First-principles data

Q: What does PBE give for GdOF [R-3m]?
A: The largest on-site spin moment is 6.902 μ_B.

Task: estimate the PBEsol result for TaMoO₄ [P2₁/c, no. 14] (remark: doubtful).
Answer: largest on-site spin moment 1.438 μ_B

Experimentally, CoPO4 (Pnma) has an ordered moment of 3.1 μB (for Co, neutron powder diffraction).
Q: What does HSE03 give for CoPO4 [P3121]?
A: The largest on-site spin moment is 3.008 μ_B.

Task: estimate the r2SCAN result for Ag₂Ti₈CrO₁₉ [C2/m, no. 12].
Answer: largest on-site spin moment 2.430 μ_B

Q: What does LDA give for Mg₃FeF₈ [Cmmm, no. 65] (+3.6% [010]/[100] shear strain)?
A: The largest on-site spin moment is 3.528 μ_B.

Q: What does PBE give for Co₂Si [Fm3̄m, no. 225] (ferromagnetic)?
A: The largest on-site spin moment is 0.257 μ_B.

Task: estimate the optB88-vdW result for HfZr₂VO₈ [I4̄2m, no. 121].
Answer: largest on-site spin moment 0.914 μ_B

Q: What does PBE+U give for EuMnIn4 [Pmma]?
A: The largest on-site spin moment is 6.770 μ_B.

Task: estimate the PBEsol result for GdLaPd4 [F-43m] (+2% biaxial strain in the (001) plane, other dimensions held).
Answer: largest on-site spin moment 6.763 μ_B, energy relative to the unstrained structure 11.88 meV per atom and avg. in-plane stress (+ = tension) 4.895 GPa

Q: What does rSCAN give for a 2D form of CrPS₄?
A: The largest on-site spin moment is 2.941 μ_B.

Task: estimate the PBEsol result for HfNbTi₂O₈ [Cmm2, no. 35] (+1.5% [100]/[001] shear strain).
Answer: largest on-site spin moment 0.218 μ_B, energy relative to the unstrained structure 0.893 meV per atom and τ 1.737 GPa

Task: estimate the PBE+U result for MnGaBO₄ [Ccc2, no. 37].
Answer: largest on-site spin moment 4.650 μ_B

Q: What does PBE give for CoAu₅Cu₄ [Imma, no. 74]?
A: The largest on-site spin moment is 1.730 μ_B.

Task: estimate the r2SCAN result for LiVF₆ [P2₁/c, no. 14].
Answer: largest on-site spin moment 0.000 μ_B

Q: What does r2SCAN give for NaMn₂PbF₉ [C2/c, no. 15]?
A: The largest on-site spin moment is 3.820 μ_B.

Task: estimate the r2SCAN result for BeNiO₂ [P3m1, no. 156].
Answer: largest on-site spin moment 1.552 μ_B